DFT results

PbCuSc in P-62m, no. 189 (-1.6% biaxial strain in the (10-10) plane) was studied in PET-MAD-S 1.6 (machine-learned potential), where its strain energy equals 4.693 meV atom⁻¹ and its average of the two in-plane principal stresses (tension taken as positive) equals -2.253 GPa.
Fe8Mo in I4/mmm, no. 139 was studied in PET-OMat-S (machine-learned potential) (remark: without LO-TO splitting), where its maximum zone-center phonon frequency (no LO-TO splitting) equals 252 1/cm.
Within MACE-MPA-0 (machine-learned potential), VCrRbCl6 in P-31c, no. 163 (+0.5% biaxial strain in the (0001) plane) is found to have a mean atomic volume of 29 A^3/atom.
Within r²SCAN+D3(BJ), WS2 in P-6m2, no. 187 (+0.75% biaxial strain in the (0001) plane) is found to have a mean atomic volume of 19 A^3/atom. In the lab, unstrained WS2 (R3m) shows a volume of 17.74 Å³/atom (diffraction).
Within PET-OMat-S (machine-learned potential), Bi2NiTi6 in P-62m, no. 189 is found to have a C44 of 58.88 GPa, a Hill-averaged Poisson ratio of 0.313, an isotropic aggregate VP of 4.644 km/s, a transverse wave speed cT in a polycrystalline solid of 2.423 km/s and a Debye temperature (elastic) of 304.7 K.
Na2SeS in P63mc was studied in DFT-LDA, where its mean atomic volume equals 22 A^3/atom.
Within BEEF-vdW, InRuTaSc in P4mm, no. 99 is found to have a mean atomic volume of 19 A^3/atom.
BiLuC3N6 in R3, no. 146 (-2% biaxial strain in the (0001) plane) was studied in PET-OMat-S (machine-learned potential), where its mean atomic volume equals 16 A^3/atom.
Mg2Pb2SSe3 in P4mm, no. 99 (+3% biaxial strain in the (110) plane) was studied in SG4, where its hole eff. mass (directional harmonic avg.) equals 0.255 m₀, its strain energy equals 16.11 meV atom⁻¹ and its average of the two in-plane principal stresses (tension taken as positive) equals 3.186 GPa.
PbCu2S2Te in Imm2, no. 44 (at 1.5 GPa) was studied in vdW-DF3-opt2, where its average DOS within approximately ±0.2 eV of the Fermi level equals 0.704 states/eV per atom.
Within r2SCAN meta-GGA, GaY in Cmcm, no. 63 (+2% uniaxial strain along [100], other dimensions held) is found to have an average DOS within approximately ±0.2 eV of the Fermi level of 0.728 states/eV per atom, an average band velocity magnitude at EF of 3.121 10⁵ m/s, a strain energy of 3.557 meV atom⁻¹ and a uniaxial tensile stress (negative in compression) of 2.317 GPa.
MgNaSbCl6 in P312, no. 149 was studied in r2SCAN meta-GGA, where its average electron effective mass equals 1.15 m₀.